crystal, symmetry, system, functional, remark, result, expt.
aluminum niobium oxide AlNbO4, #113, -, GGA-PBE, doubtful: it includes the strain energy of another functional's geometry, enthalpy of formation -2.65 eV atom⁻¹, -
yttrium scandium nitride YSc4N5, #87, -, PET-OMat-S (machine-learned potential), -, lowest zone-center optical phonon frequency (negative if imaginary) 188.0 cm⁻¹, -
indium gallium aluminum antimonide InGaAl2Sb4, #1, "Cm site ordering, fraction of unlike pairs = 54%", GGA-PBE, -, total energy minus that of the Cm configuration in which 46% of pairs are unlike 0.709 meV atom⁻¹, -
Fe-Co-Pt-Ni compound Fe3CoPtNi, #156, "-2.25% (0001) biaxial strain, out-of-plane dimension fixed", DFT-LDA, -, maximum site-projected spin moment 2.270 Bohr magnetons; energy relative to the unstrained structure 19.31 meV atom⁻¹, -
Si3Ge2Sn, P3m1, -, PET-OMat-S (machine-learned potential), without LO-TO splitting, highest phonon wavenumber at q = 0 (without LO–TO splitting) 433 cm⁻¹, -
magnesium cadmium beryllium telluride MgCd2BeTe4, #8, -, GLLB-SC, -, directional harmonic mean hole mass ⟨1/m_h*⟩⁻¹ 0.320 m0, -
pyrite-type RuS2, #205, -, GGA-PBEsol, -, directional harmonic mean hole mass ⟨1/m_h*⟩⁻¹ 0.903 m0, -
hcp Fe, #194, -, GGA-PBE, -, volume per atom 10.2 Å³ per atom, Fe (Im-3m): volume 11.73 Å³/atom (diffraction)
cesium platinum carbide Cs2PtC2, #164, "+4.5% strain along [0001], no Poisson relaxation", GGA-PBE, doubtful, CBM effective mass 0.50 m0, -
CdB2ZrO6, #148, "(0001) biaxial strain, ε = -1%", GGA-PBE, -, cell parameter a 4.896 Å; lattice parameter c 16.15 Å; ρ 4.774 g cm⁻³; avg. NN distance r_NN 1.552 Å; minimum first-shell coordination distance d_min of O 1.383 Å; longest center-to-vertex distance in the O coordination polyhedron 1.383 Å, -
lanthanum yttrium aluminum oxide LaY2AlO6, #156, -, GGA-PBE, -, CBM effective mass 0.58 m0, -
titanium tantalum silicide TiTaSi4, #22, uniaxial strain ε = +3% along [100], r²SCAN, -, longest center-to-vertex distance in the Ta coordination polyhedron 2.814 Å; mean transverse strain ε_trans -0.401 %, -
SiC, #194, -, PBEsol0, -, computed E_g (direct) 2.891 eV, "SiC (cubic, F-43m): smallest direct gap 6.0 eV (300 K)"
Zn3PAs, #67, -, r²SCAN, -, volume per atom 19.0 Å³ per atom, -
bcc Nb, -, -, EAM (force field), -, ΔE (vs. P6/mmm phase) -167.3 meV atom⁻¹, -
magnesium cadmium indium oxide MgCdIn4O8, #216, uniaxial strain ε = -3% along [110], GGA-PBE, -, computed E_g (direct) 1.442 eV, -